| Compound | Case | Functional | Remark | ω_max(Γ) [1/cm] | expt. |
|---|---|---|---|---|---|
| cubic perovskite MgTiO3 | 8 GPa | PET-OMAD-S (machine-learned potential) | without LO-TO splitting | 691 | MgTiO3 (R-3) at ambient pressure: highest zone-centre phonon = 714 cm⁻¹ (powder, 293 K, Raman spectroscopy) |